[PBE] TiYO3 (P3m1): lattice constant a = 3.482 Å, lattice constant c = 5.771 Å, density = 5.062 g/cm³, mean distance to the nearest neighbour = 2.128 Å, shortest distance from O to its first shell of neighbours = 2.024 Å, longest distance from O to its first shell of neighbours = 2.941 Å
[PBE] Zr₂NTe (Pmm2, no. 25), -1.5% equibiaxial strain in (100): lattice constant a = 3.301 Å, lattice constant b = 3.382 Å, lattice constant c = 6.457 Å, density = 7.464 g/cm³, mean distance to the nearest neighbour = 2.523 Å, shortest distance from Zr to its first shell of neighbours = 2.374 Å
[PBEsol] SrPb (Cmcm), -1% uniaxial strain along [100]: lattice constant a = 4.988 Å, lattice constant b = 12.21 Å, lattice constant c = 4.627 Å, density = 6.948 g/cm³, mean distance to the nearest neighbour = 3.267 Å, shortest distance from Sr to its first shell of neighbours = 3.438 Å; vs observed: SrPb (Cmcm): a = 5.018, b = 12.23, c = 4.648 Å (diffraction, on the paper's own axes)
[PBE+U] Cu₂NiO₂F (P3̄m1, no. 164): lattice constant a = 3.019 Å, lattice constant c = 15.65 Å